{"formula": "A-La2O3", "measured": "a = 3.93, c = 6.12 Å (hexagonal La2O3 type, X-ray diffraction)", "xc": "PBE", "lattice constant a [Å]": 3.940, "lattice constant c [Å]": 6.188}
{"formula": "rhombohedral TaS2", "sg": "R-3m", "case": "2D slab, 2 layers", "xc": "optB88-vdW", "cleavage energy [J/m2]": 0.6}
{"formula": "KAlMo2O8", "sg": "P-3m1", "case": "(10-10) surface, 9.7 Å film", "xc": "r2SCAN", "electron affinity [eV]": 5.9}
{"formula": "rhombohedral WSSe", "sg": "R3m", "case": "2D slab, 2 layers", "measured": "WSSe (R3m): optical gap = 1.84 eV (film, 1 layer, photoluminescence band centre)", "xc": "HSE06@PBE", "calculated band gap [eV]": 1.6}
{"formula": "trigonal MgCd2Zn3O6", "sg": "P3m1", "case": "neutral missing Zn atom (v_Zn) (site 3 of 3), 36-atom cell", "xc": "PBE", "mean outward shift of the defect site's first shell of neighbours [Å]": 0.517, "largest shift of a host atom [Å]": 0.643}
{"formula": "monoclinic ordered Ta1.5Nb0.5O5", "sg": "Pm", "case": "N incorporated on the O sublattice (N_O) (site 8 of 10), 5% N", "xc": "PBE", "calculated widest gap near the Fermi level [eV]": 1.094, "calculated gap between filled and empty levels [eV]": 0.902}
{"formula": "Sn2Si4C3Ge3", "sg": "P3m1", "xc": "PBEsol", "lattice constant a [Å]": 3.638, "lattice constant c [Å]": 18.27}
{"formula": "tetragonal ordered Hf0.5Zr0.5O2", "sg": "P-4m2", "case": "neutral missing Zr atom (v_Zr), 24-atom cell, from the pure elements", "xc": "PBEsol", "remark": "doubtful: it includes the strain energy of another functional's geometry", "defect formation energy [eV]": 16.7}
{"formula": "tetragonal ordered BeSi0.5Ge0.5As2", "sg": "I-4", "case": "neutral missing As atom (v_As), 32-atom cell", "xc": "PBE", "remark": "doubtful", "net spin moment of the cell [μB]": 0.926}
{"formula": "orthorhombic NaMnFeAs2", "sg": "Cmme", "xc": "SevenNet-0 (machine-learned potential)", "energy of formation [eV/atom]": -0.3}
{"formula": "rhombohedral ordered Sn0.2Si0.8C", "sg": "R3m", "case": "neutral interstitial C (C_i), 30-atom cell", "xc": "HSE06@PBE", "calculated widest gap near the Fermi level [eV]": 1.127, "calculated gap between filled and empty levels [eV]": 1.127, "net spin moment of the cell [μB]": 2.001, "largest spin moment on one atom [μB]": 0.234}
{"formula": "tetragonal KTaO3", "sg": "P4/mmm", "case": "N incorporated on the O sublattice (N_O) (site 1 of 2), under -1% of biaxial strain in the (001) plane, 1 in 18", "xc": "PBE0@PBE", "calculated gap between filled and empty levels [eV]": 2.455, "net spin moment of the cell [μB]": 1, "largest spin moment on one atom [μB]": 0.241}
{"formula": "SrHfSi3O9", "sg": "P-6c2", "xc": "r2SCAN", "hole mass (harmonic mean over directions) [m_e]": 2.830}
{"formula": "(11-20) trigonal BaSrHgAs2 surface", "sg": "P3m1", "case": "9.2 Å film", "xc": "PBE", "remark": "doubtful: it includes the strain energy of another functional's geometry", "surface energy [J/m2]": 0.3}
{"formula": "monoclinic ordered Pb3ZnS1.5Se2.5", "sg": "Pm", "case": "neutral Se on the S site (Se_S) (next to 3 Zn), 32-atom cell", "xc": "r2SCAN+rVV10", "calculated widest gap near the Fermi level [eV]": 0.982, "calculated gap between filled and empty levels [eV]": 0.982}
{"formula": "(001) cubic CdO surface", "sg": "Fm-3m", "case": "20.9 Å film", "measured": "bulk CdO (Fm-3m): optical gap = 2.1 eV (mostly optical values, may exceed electronic gap)", "xc": "WC", "calculated band gap [eV]": 0.0}
{"formula": "GaAlP2", "sg": "P3m1", "case": "(11-20) surface, 5.8 Å film", "xc": "PBE", "surface energy [J/m2]": 0.8}
{"formula": "Cd4HgS5", "sg": "R3m", "case": "(11-20) surface, 8.3 Å film", "xc": "PBEsol", "surface energy [J/m2]": 0.4}
{"formula": "trigonal ordered MoS1.5Se0.5", "sg": "P-3m1", "case": "P incorporated on the S sublattice (P_S) (site 1 of 3), 1 in 18", "xc": "PBE+D3(BJ)", "lattice constant a [Å]": 3.184, "lattice constant c [Å]": 24.27, "mean distance from the doped site to its 3 nearest neighbours [Å]": 2.408, "change in volume per atom [%]": -0.612}
{"formula": "orthorhombic TiGeO4", "sg": "Cmmm", "xc": "HSE06", "calculated smallest direct gap [eV]": 2.822}
{"formula": "orthorhombic WMoC", "sg": "P21212", "xc": "PET-MAD-S 1.6 (machine-learned potential)", "energy of formation [eV/atom]": -0.1}
{"formula": "ZrSiC2", "sg": "R3m", "case": "neutral Si vacancy, 28-atom cell", "xc": "LDA", "remark": "doubtful: the moment doesn't fit the electron count, so bands are partly filled on this k-mesh", "net spin moment of the cell [μB]": 1.142, "largest spin moment on one atom [μB]": 0.233}
{"formula": "(100) monoclinic NbAs2 surface", "sg": "C2/m", "case": "12.3 Å film", "xc": "PBEsol", "work function [eV]": 4.7}
{"formula": "rhombohedral Ti2NbTa2C5", "sg": "R3m", "case": "N incorporated on the C sublattice (N_C) (next to 3 Nb and 3 Ta), 6.67% N", "xc": "PBEsol", "remark": "doubtful: the average over energy may be far from the value at the Fermi level itself, and can even change the other way", "density of states within about 0.4 eV of the Fermi level [states/eV per atom]": 0.291}
{"formula": "MoSeS", "case": "2D slab", "xc": "HSE06", "ionization energy [eV]": 6.0}
{"formula": "(100) orthorhombic MoSiO4 surface", "sg": "Cmmm", "case": "12.7 Å film", "xc": "PBEsol", "work function [eV]": 5.8}
{"formula": "(11-20) 2H-SiC surface", "case": "6.2 Å film, hydrogen-capped", "xc": "WC", "electron affinity [eV]": 2.0}
{"formula": "(111) cubic ordered Mg0.25Cd0.75 surface", "sg": "Pm-3m", "case": "5.1 Å film", "xc": "PBE", "surface energy [J/m2]": 0.4}
{"formula": "monoclinic Pd3Pt5Ge4Si4", "sg": "Cm", "xc": "PET-OMAD-S (machine-learned potential)", "energy of formation [eV/atom]": -0.6}
{"formula": "(100) Pt2Mo-type VNi2 surface", "sg": "Immm", "case": "6.3 Å film", "xc": "MEAM (force field)", "surface energy [J/m2]": 2.4}
{"formula": "monoclinic SnGe3Si8", "sg": "Cm", "xc": "PBE", "mean distance from Ge to its 4 nearest neighbours [Å]": 2.453}
{"formula": "(010) orthorhombic ordered CaSn0.5Ge0.5 surface", "sg": "Amm2", "case": "4.7 Å film", "xc": "PBE", "surface energy [J/m2]": 0.8}